First-principles data

formula & symmetry & case & method & volume [Å³/atom] & observed \\
\hline
Ba$_{2}$HfO$_{4}$ & I4/mmm, #139 & - & PBEsol & 16 & - \\
CaPbH$_{4}$ & P-6m2, #187 & - & PET-OMat-S (machine-learned potential) & 12 & - \\
β-Ca$_{3}$Al$_{2}$N$_{4}$ & - & -1% uniaxial strain along [001] & PBE & 13 & unstrained Ca3Al2N4 (C2/c): volume 13.42 Å³/atom (293 K, diffraction) \\
Hg3SSeTe & P3m1 & - & PET-OMat-S (machine-learned potential) & 31 & - \\